crystal & space group & experimental value & method & calculated maximum bandgap in the neighbourhood of the Fermi energy [eV] & calculated occupied-unoccupied gap [eV] \\
\hline
Ba2BiTaO6 & #12 & Ba2BiTaO6 (R-3): band gap 3.2 eV (film, 40 nm, optical absorption) & B3LYP & 4.065 & 4.065 \\